First-principles data

rev-vdW-DF2 gives an ultrathin sheet of ordered W0.5Mo0.5Te2 (No. 12) (1 ML) a mean NN distance of 2.729 Å, a thickness t measured between outermost atomic centres of 3.627 Å, a unit-cell parameter a of 3.535 Å and a cell parameter along the b axis of 6.125 Å. Measurements on TaYO4 (P2/c) find an optical gap of 5.1 eV (at an unstated temperature, from absorption and luminescence, on a powder). HSE06@PBE predicts that a TaYO4(100) slab (No. 119) (8.0 Å thick layer) has a calculated band gap of 5.41 eV. BLYP predicts that a CoFe4(110) slab (No. 87) (4.5 Å thick layer) (remark: doubtful: it includes the strain energy of another functional's geometry) has a γ_surf of 2.20 J/m². RPBE gives PdSeS (P21/c) (remark: doubtful: it includes the strain energy of another functional's geometry) a formation energy of -0.13 eV/atom. r2SCAN gives NbTaLi2O6 (No. 146) a V/N of 10.5 Å^3/atom. PBE+D3(BJ) gives MoWZr2S8 (No. 156) a unit-cell parameter a of 3.331 Å and a c-axis lattice parameter of 24.09 Å. LDA predicts that a rhombohedral Al4C3(11-20) slab (6.6 Å thick layer) has an E_vac − E_CBM of 3.56 eV. PBEsol gives the point defect Ag_{Zn} in SnZnN2 (No. 160) (1/7 substitution) a unit-cell parameter a of 3.395 Å, a c-axis lattice parameter of 16.50 Å, an average nearest-neighbor distance at the 4-coordinate dopant site of 2.232 Å and an atomic volume change ΔΩ/Ω_0 of 1.427 %. SevenNet-l3i5+D3(BJ) (machine-learned potential) gives a Cd2SrP2(0001) slab (No. 164) (7.3 Å thick layer) a γ_surf of 0.69 J/m². PBE gives Sr5Sb2PO12 (P-1) a formation energy of -2.17 eV/atom. PBE gives InGaScN3 (P21) a calculated band gap of 2.24 eV. r2SCAN gives the (10-11) surface of GeSb2Te4 (R-3m) (11.0 Å film) an electronic DOS in a window of about ±0.2 eV centered on the Fermi energy of 0.298 states/eV per atom. PBE+D3 predicts that the (010) surface of BaPSe3 (P21/c) (4.1 Å film) has a calculated band gap of 0.00 eV. MACE-MPA-0 (machine-learned potential) gives a ZnSiN2(11-20) slab (No. 166) (7.1 Å thick layer) a γ_surf of 1.54 J/m². PBEsol predicts that MgZnTe2 (P3m1) has a V/N of 30.6 Å^3/atom. PBE+D3(BJ) predicts that Ta2S5 (No. 12) has a formation energy of -0.91 eV/atom.